Calculations on trigonal GeSnS₃Te in P3m1 with r2SCAN+D3(BJ) yield a lowest q = 0 optical phonon frequency ν_opt (minus sign if imaginary) of 26.59 cm^-1.

Calculations on trigonal MoWSSe₃ in P3m1 with DFT (PBEsol) yield a theoretical direct gap E_g,dir of 0.919 eV.

With HISS, we obtain for cubic Sc₆Mg₂C in Fm3̄m a theoretical energy gap of 0.00 eV.

Calculations on Ba4AuZn in P4/mmm with PET-OMat-S (machine-learned potential) (remark: without LO-TO splitting) yield an ω_max(Γ) of 96 cm^-1.

With PBEsol+DMFT, we obtain for orthorhombic ZnCoSc in Imma a maximum long-time d-shell magnetic moment in the paramagnetic phase of 0.186 Bohr magnetons, a largest instantaneous d-electron local moment of 1.410 Bohr magnetons and a quasi-particle mass in units of the bare band mass of 1.253.

With DFT (PBEsol), we obtain for Zn2InHgAl2 in P4mm a volume per atom of 18.5 Å^3/atom.

With r2SCAN meta-GGA, we obtain for cubic MnZr₃O in Pm3̄m (-3% uniaxial strain along [110], other dimensions held) a density of states within about 0.2 eV of the Fermi energy of 0.703 states/eV per atom, an electron spin polarization in an energy window around E_F of -29.99 %, a largest atomic spin magnetic moment of 4.038 Bohr magnetons, a total energy per atom referenced to zero strain of 10.96 meV atom⁻¹ and a stress along the uniaxial loading direction (positive for tension) of -6.773 GPa.

Calculations on Sc2GeSe in R-3m (+1.12% shear strain between [0001] and [1-100]) with SevenNet-l3i5 (machine-learned potential) yield a total energy per atom referenced to zero strain of 0.294 meV atom⁻¹ and a τ of 0.398 GPa.

With rev-vdW-DF2, we obtain for monoclinic Mg₂CaPAs in Cm a volume per atom of 22.3 Å^3/atom.

Calculations on orthorhombic AlInBSb₃ in Pmn2₁ with PET-OMAD-S (machine-learned potential) (remark: without LO-TO splitting) yield an ω_max(Γ) of 513 cm^-1.

With DFT (PBEsol), we obtain for tetragonal Ga₃ZnCa in I4̄m2 a density of states within about 0.2 eV of the Fermi energy of 0.199 states/eV per atom, a shear modulus (VRH average) of 39.11 GPa, a modulus of elasticity (Hill average) of 97.37 GPa, a c11 of 103.4 GPa, a c12 of 38.66 GPa and a c13 of 36.66 GPa.

With DFT (PBEsol), we obtain for rhombohedral TeSeO₆ in R3̄ (1 + 1 superlattice) a m_h* (harmonic average over directions) of 2.255 m_0, a shear modulus (VRH average) of 113.1 GPa, a modulus of elasticity (Hill average) of 254.3 GPa, a highest Γ-point phonon frequency of the simulation cell of 741.3 cm^-1, a ν_VRH of 0.124 and a longitudinal sound speed in the polycrystalline material of 6.680 km s⁻¹.

With rev-vdW-DF2, we obtain for Ta5WCN5 in P3m1 a theoretical energy gap of 0.00 eV.

With DFT (PBEsol), we obtain for orthorhombic Sn₂CaTe₃ in Immm a crystallographic density D_x of 5.809 g/cc, an average nearest-neighbor distance of 3.146 angstrom, a lattice constant a of 4.460 angstrom, a lattice constant b of 6.293 angstrom, a c-axis lattice parameter of 13.45 angstrom and a mean bond length between the Sn site and its 6 nearest neighbours of 3.155 angstrom.

Calculations on ZrAgIn in F-43m with DFT (PBEsol) (remark: without LO-TO splitting) yield an ω_max(Γ) of 190 cm^-1.

Calculations on tetragonal Mo₃Ge in P4/mmm with HSE06 hybrid DFT yield a density of states within about 0.2 eV of the Fermi energy of 0.674 states/eV per atom and a mean Fermi velocity ⟨v_F⟩ of 5.026 10⁵ m/s.

Calculations on tetragonal CuCdMg in P4/nmm with AM05 yield a density of states within about 0.2 eV of the Fermi energy of 0.237 states/eV per atom.

With HSE12, we obtain for tetragonal SnCdAgCuS₄ in I4̄ a m_h* (harmonic average over directions) of 0.423 m_0.

Calculations on orthorhombic BaO₃ in Aea2 (at 7.5 GPa) with r2SCAN meta-GGA yield a maximum first-shell Ba–neighbour separation r_max of 2.770 angstrom and a volume change of -10.63 %.

Calculations on tetragonal ReV₇ in I4/mmm with AM05 yield a volume per atom of 13.2 Å^3/atom.

With r2SCAN meta-GGA, we obtain for orthorhombic PtRhIr₂ in Pmm2 a lattice constant a of 2.728 angstrom, a lattice constant b of 3.845 angstrom, a c-axis lattice parameter of 5.464 angstrom, a crystallographic density D_x of 19.77 g/cc and an average nearest-neighbor distance of 2.682 angstrom.

With PET-OMat-S (machine-learned potential), we obtain for trigonal Ni₃Pt₅Ir in P31m a volume per atom of 14.1 Å^3/atom.

Calculations on Ti2TaW3 in P3m1 with EAM (force field) yield a volume per atom of 16.9 Å^3/atom.

Calculations on hexagonal PbCsCO₃F in P6̄m2 (+1.5% biaxial strain in the (0001) plane, other dimensions held) with LMBJ yield a theoretical energy gap of 5.49 eV. Experimentally, unstrained PbCsCO3F (P-6m2) has a band gap of 4.15 eV.